Simulation summary

Ba$_{2}$FeSbO$_{6}$ (Cmmm) by r2SCAN+U -> net spin moment 0.00 μB per atom
copper monobromide (CuBr) (P6$_{4}$22) by rev-vdW-DF2 -> net spin moment 0.00 μB per atom
Cs$_{6}$Rb$_{3}$GdTe$_{6}$ (P1) by PBE -> max. atomic moment 6.96 μB, magnetization 0.08 T, energetic preference for ferromagnetism over the lowest-lying alternative ordering 0.0 meV per magnetic atom
MnIrAs (P2$_{1}$/m) by r2SCAN (remark: the magnetic order is undecided) -> net spin moment 0.00 μB per atom
ordered Mg$_{0.5}$Cd$_{0.5}$S (P2$_{1}$3) by r2SCAN -> formation energy from the elements -1.12 eV/atom
Cs$_{2}$CdF$_{4}$ (I4/mmm) by r2SCAN -> net spin moment 0.00 μB per atom
RbLaF4 (P4/mmm) by r2SCANh -> atomic volume 18.2 Å3/atom; vs experiment: RbLaF4 (Pnma): volume 16.84 Å³/atom (295 K, diffraction)
LaAu$_{3}$Sb$_{2}$ (P4/nmm) by r2SCAN -> crystallographic density D$_{x}$ 11.45 g/cm3, energy relative to the most stable decomposition products 55 meV/atom, cohesive energy E$_{c}$ 3.77 eV/atom, total DOS at the Fermi energy 0.26 per eV per atom
Li$_{3}$Sr$_{5}$Ag (I4mm) by PBE -> atomic volume 37.7 Å3/atom
Th3Ir3Pd2 (Cmcm) by PBE -> crystallographic density D$_{x}$ 14.50 g/cm3, energy relative to the most stable decomposition products 8 meV/atom, cohesive energy E$_{c}$ 6.96 eV/atom, total DOS at the Fermi energy 0.43 per eV per atom
lithium manganese dioxide (LiMnO$_{2}$) (I4$_{1}$/a) by r2SCAN+U -> atomic volume 9.2 Å3/atom; vs experiment: LiMnO2 (Pmmn): volume 9.17 Å³/atom (diffraction)
Rb2Hg3Te4 (P42/mcm) by r2SCAN+rVV10 -> crystallographic density D$_{x}$ 6.65 g/cm3, energy relative to the most stable decomposition products 62 meV/atom, cohesive energy E$_{c}$ 2.08 eV/atom